DFT results

rubidium iodide in P6₃/mmc, under an applied pressure of 1 GPa by PBE+D3 => volume 47.7 Å³/atom; vs experimental value: RbI (Fm-3m) at ambient pressure: volume 49.21 Å³/atom (diffraction)
CuRuRhNi in F-43m, on the lattice of CuRuCoNi by PBEsol => mean Fermi velocity 1.991 10⁵ m/s, largest spin moment on one atom 0.000 μB
GeSiO₄ in P321, under an applied pressure of 3 GPa by r2SCAN => lattice constant a 4.943 Å, lattice constant c 8.860 Å, density 2.917 g/cm³, mean distance to the nearest neighbour 1.653 Å, shortest distance from Ge to its first shell of neighbours 1.707 Å, longest distance from Ge to its first shell of neighbours 1.737 Å
Mg₃Zn₃In₄N₈ in C2 by r2SCAN => mean distance from the In site to its 4 nearest neighbours 2.200 Å
SiGe3O8 in Pmmm by PW91 => calculated band gap 2.03 eV
Al₂PAs in P3m1, -2% [0001] uniaxial strain by PBEsol => mean transverse strain 0.443 %
Cd₃Zn₃S₄Se₂ in P3m1 by PET-MAD-S 1.6 (machine-learned potential) => lowest optical phonon at the zone centre (negative if imaginary) 26.29 cm⁻¹
TaVO4 in Cmmm, no spin by TPSS (remark: doubtful: it includes the strain energy of another functional's geometry) => energy relative to the ferromagnetic start 627.2 meV per V atom